Simulation summary

alpha-Se2Br2 / r2SCAN+rVV10 / volume 32.0 Å³ per atom [experiment: volume = 31.48 Å³/atom (diffraction)]
Pb5O4 (Pmmn) / r2SCAN+rVV10 / volume 21.1 Å³ per atom
KFeO2 (Pna2_1) / HSE06 / largest atomic moment 3.72 μB / magnetisation 0.00 T / lead of parallel spins over the best other order -314 meV per magnetic atom [experiment: KFeO2 (Pbca): ordered moment = 3.91 μB (for Fe)]
Sn2VO6 (P21) / r2SCAN+U+rVV10 / theoretical least direct gap 1.62 eV
PdHfO4 (P21/c) / r2SCAN / density 8.77 g/cm³ / energy above competing phases 35 meV/atom / cohesive energy 5.73 eV/atom
ThMnAl (Imma) / r2SCAN / largest atomic moment 3.77 μB / magnetisation 0.00 T / size of the spin polarisation at Fermi level 0.00 % / lead of parallel spins over the best other order -73 meV per magnetic atom
Ti5Co2CuC5 (P4/mmm) / r2SCAN / shear modulus 148 GPa / Young's modulus 363 GPa
MnF3 (I41/a) / r2SCAN+U+rVV10 / energy of formation -2.73 eV per atom [experiment: MnF3 (C2/c): formation enthalpy = -261 kcal/mol, or -2.83 eV/atom (298.15 K)]
AlNb2O6 (P4_2/mnm) / PBEsol / volume 10.7 Å³ per atom
TiTa3Mn8 (P3m1) / r2SCAN / density 10.13 g/cm³ / cohesive energy 4.60 eV/atom / states at Fermi level 0.804 per eV per atom
(3 1 0) FeBe3H4 surface (P-43m), no spin / PBEsol / ionization potential 4.95 eV
FeZnGa (C2/m) / r2SCAN / theoretical band gap 0.00 eV
MgFeAg2 (I4/mmm) / r2SCAN / largest atomic moment 3.08 μB / magnetisation 0.51 T / size of the spin polarisation at Fermi level 42 % / lead of parallel spins over the best other order 5 meV per magnetic atom
BeSi2Sb2 (I41/amd) / r2SCAN+rVV10 / density 4.40 g/cm³ / energy above competing phases 46 meV/atom / cohesive energy 3.78 eV/atom
GaTiSbO6 (P-42_1m) / r2SCANh / energy of formation -2.30 eV per atom
MoSi3 (Pbcm) / r2SCAN / net moment 0.00 μB per atom
(2 0 1) ordered Zr0.25Ti0.75MnFe surface (P-4m2) / r2SCAN / surface energy 2.38 J/m²
LaTiN2 (P4/nmm), double counting: following, bands: r2scan, kelvin: 600 / r2SCAN+DMFT at 600 K, paramagnetic / paramagnet's gap by DMFT 0.0 eV / mass enhancement by DMFT 1.00 / electronic heat capacity coefficient γ by DMFT, per formula unit 2.3 mJ/(mol K²) / paramagnet's largest lasting local moment along one axis by DMFT 0.00 μB / largest instantaneous local moment along one axis by DMFT 1.33 μB
(10-10) Hf6MnBi2 surface (P-62m) / r2SCAN / work function 3.81 eV
Gd2Cr2O7 (I4_1/a), couplings: orders-hse06, transition: Curie, tesla: 5 / HSE06 fit to orders, Monte Carlo / Curie temperature by the fit to orders in HSE06 89 K
Ni3In2Bi5 (C2/m) / r2SCAN / theoretical band gap 0.00 eV
CuSn2Bi3 (P3m1) / r2SCAN+rVV10 / volume 28.5 Å³ per atom
Cr2MnAs2 (C2/m) / r2SCAN+rVV10 / energy of formation -0.31 eV per atom
Mo3N4 (R-3m) / r2SCAN / bulk modulus 362 GPa